crystal, symmetry, system, functional, result, expt.
TiPt2Al, P4mm, -, GGA-PBEsol, calculated band gap 0.00 eV, -
B2 VRu, -, -, r²SCAN, atomic volume 13.3 Å³/atom, volume = 13.37 Å³/atom (diffraction)
wurtzite zinc sulfide, P6_3mc, (0001)-plane biaxial strain: -0.8%, PET-OMat-S (machine-learned potential), atomic volume 20.0 Å³/atom, unstrained ZnS (P63mc): volume = 19.81 Å³/atom (diffraction)
Pt, Fm-3m, -, r²SCAN, elastic stiffness coefficient c44 57.75 GPa; direction-averaged ωp 8.862 eV; directionally averaged resistivity–mean free path product 3.583 10⁻¹⁶ Ω m²; νH 0.411; polycrystalline P-wave velocity 4.015 km s⁻¹; S-wave velocity of the polycrystalline material 1.563 km s⁻¹, "C44 = 76 GPa (fcc), plasma energy = 5.15 eV (Drude fit by eye to infrared optical constants), Poisson's ratio = 0.39, longitudinal speed of sound = 3.96 km/s (298 K), transverse speed of sound = 1730 m/s (293 K)"